DFT results

We ran HSE06 on TlVO3 (Pbcm) and found that its calculated E_g (direct) is 4.44 eV, its theoretical density is 5.73 g/cc and its ΔE vs. competing phases is -6 meV atom⁻¹. In the lab, it shows a density of 6.09 g/cm³ (290 K). When MnPdO4 (I41md) is calculated with r2SCAN, the magnetic moment per atom is 0.0 μ_B/atom. We ran phonons at Γ and the response to a field (r²SCAN+U) on Cu2CdO4 (I41/a) and found that its static relative permittivity supplied to AMSET is 13.4 and its effective polar-optical-phonon (POP) energy is 33 meV. When Li7W5O16 (P1) is calculated with r²SCAN+U, the magnetic moment per atom is 0.0 μ_B/atom. When HgGaSbTe (R3m) is calculated with r2SCAN, the modulus of rigidity is 22 GPa and the Young's modulus (Y) is 58 GPa. When Fe3AlSi2 (P6/mmm) is calculated with r2SCAN, the magnetic moment per atom is 0.0 μ_B/atom. We ran AMSET without the carriers' screening of phonons (r²SCAN's bands fitted to HSE06's, with spin-orbit coupling) on AgGaSeS (Cc) and found that its AMSET-calculated electron mobility μ_e at 600 K is 130 cm2/V·s, its AMSET-calculated power factor (PF) at 600 K, maximised over electron concentration is 4.7 μW/(cm K²), its Seebeck coefficient calculated with AMSET at 600 K and an electron concentration of 10¹⁹ cm⁻³ is -170 uV/K, its maximum figure of merit zT under electron doping at 600 K using an assumed lattice thermal conductivity is 0.23, its second-best-axis μ_n at 600 K computed with AMSET is 125 cm2/V·s and its intrinsic electron–polar-phonon scattering rate at 600 K is 71.7 per ps. When PbHo3Te2 (Immm) is calculated with r²SCAN+rVV10, the bulk modulus B_0 is 66 GPa. When ErBi2O4I (P4/mmm) is calculated with BSE on r²SCAN, the linear dichroism in O K-edge XAS is 1.12 Mb and the Bethe-Salpeter exciton binding energy E_b of the first O 1s absorption peak is -0.9 eV. We ran r2SCAN on SrZn2O3 (Cmc21) (temperature: 300, grain: 20) and found that its r2SCAN-BTE phonon thermal conductivity at 300 K, maximised over all directions is 5.29 W/(m·K), its average lattice thermal conductivity κ_L at 300 K without isotope scattering (Boltzmann transport equation, r2SCAN) is 4.50 W/(m·K), its r2SCAN BTE 4ph share of heat-carrying phonon scattering at T = 300 K is 8.6 %, its MFP below which phonons contribute 50% of κ_lat at 300 K (r²SCAN, BTE) is 14.6 nm, its a-axis lattice thermal conductivity at 300 K (r2SCAN, phonon BTE) is 3.46 W/(m·K) and its κ_L along b at 300 K (r2SCAN, phonon BTE) is 4.60 W/(m·K). We ran r²SCAN+rVV10 on a (201)-oriented surface of irarsite (IrAsS) (P213) (remark: may be polar) and found that its surface energy γ is 2.2 J/m2. When ZnSc4N3 (P63/mmc) is calculated with r2SCAN, the transparency bandwidth above the lowest plasmon energy is 0.00 eV, the hyperbolic window width ΔE is 0.00 eV, the chroma C* is 5, the CIELAB L* is 55, the CIELAB red–green component is 0.00 and the b* color value (+ yellow, − blue) is -5. We ran r2SCAN on a (114)-oriented surface of Ni2MnGa (I4/mmm) and found that its vacuum work function is 4.4 eV. We ran HSE06 on ErO(OH) (P21/m) (remark: 4f levels left out) and found that its calculated E_g (direct) is 5.81 eV. We ran r2SCAN on ScPtIn (P-62m) and found that its hyperbolic window width ΔE is 0.00 eV, its chroma C* is 9, its CIELAB L* is 80, its CIELAB red–green component is -2, its b* color value (+ yellow, − blue) is 9 and its minimum plasma frequency over polarization directions is 3.05 eV. When Ca2LaAgF8 (I4/mmm) is calculated with r2SCAN, the theoretical density is 4.54 g/cc, the ΔE vs. competing phases is 38 meV atom⁻¹ and the cohesion energy is 5.27 eV/atom. We ran r²SCAN+rVV10 on Y2SnTe (P4/mmm) and found that its MFP below which phonons contribute 50% of κ_lat at 300 K (r²SCAN, BTE) is 45.8 nm and its r2SCAN BTE 4ph share of heat-carrying phonon scattering at T = 300 K is 13.0 %. When Nb2Co3Si (P63/mmc) is calculated with r²SCAN, for the best-conducting or the mean polarisation (remark: above a zero of ε1 at 1.52 eV that is too damped to count), the lowest plasmon energy for the most conductive or the average polarisation is 22.92 eV. We ran r2SCAN on the (301) surface of CaMg4Sn2 (P42/mnm) and found that its vacuum work function is 3.5 eV. We ran r²SCAN with independent particles and G0W0's gap on GeNb2O6 (C2/c) and found that its Abbe value is 15.1, its spread in the absorption edge across light polarizations is 0.20 eV, its ε_∞ (IPA) is 5.38, its maximum theoretical power conversion efficiency (PCE) of a solar absorber layer 500 nm thick is 2.2 % and its abs. coeff. (589 nm) is 0.00 per μm. We ran r2SCAN on Li3Mn2(P2O7)2 (P1) and found that its theoretical density is 2.96 g/cc, its ΔE vs. competing phases is 12 meV atom⁻¹ and its cohesion energy is 5.21 eV/atom. We ran HSEsol on BaBi2Nb2O9 (Cmc21) and found that its calculated E_g (direct) is 3.57 eV, its calculated band gap including spin-orbit coupling is 3.51 eV, its theoretical density is 7.57 g/cc and its ΔE vs. competing phases is -2 meV atom⁻¹. Measurements on BaBi2Nb2O9 (I4/mmm) find a band gap of 3.2 eV (powder, UV-visible absorption). When 3R-LaCuO2 is calculated with r²SCAN+rVV10, the E_f is -2.5 eV/atom. When tetragonal Y2Ge2O7 (temperature: 300) is calculated with r2SCAN, the r2SCAN BTE 4ph share of heat-carrying phonon scattering at T = 300 K is 10.0 % and the MFP below which phonons contribute 50% of κ_lat at 300 K (r²SCAN, BTE) is 41.2 nm. We ran r2SCAN on Ti2Co12P7 (P-6) and found that its magnetic moment per atom is 0.4 μ_B/atom. When Ca3SbN (Pm-3m) is calculated with HSE06, the magnetic moment per atom is 0.0 μ_B/atom. We ran r²SCAN+rVV10 on PtTeCl2 (P-1) and found that its E_f is -0.6 eV/atom. We ran r2SCAN on MgFeO4 (Cmcm) and found that its magnetic moment per atom is 0.0 μ_B/atom. When TbAgOSe (P4/nmm) is calculated with r2SCAN, the modulus of rigidity is 40 GPa and the Young's modulus (Y) is 103 GPa. When HgSiSb2 (I-42d) is calculated with Boltzmann equation in r²SCAN+rVV10, the Wigner coherence term as a fraction of the total lattice thermal conductivity at 300 K (r2SCAN, Boltzmann transport) is 6.08 % and the mean relative phonon linewidth at 300 K (BTE, r2SCAN) is 2.50 %. When a (210)-oriented surface of Sr2Ga (Pnma) is calculated with r²SCAN+rVV10, the vacuum work function is 2.9 eV. When Bi2SeS2 (R-3m) is calculated with rev-vdW-DF2, the theoretical density is 6.85 g/cc and the ΔE vs. competing phases is 35 meV atom⁻¹.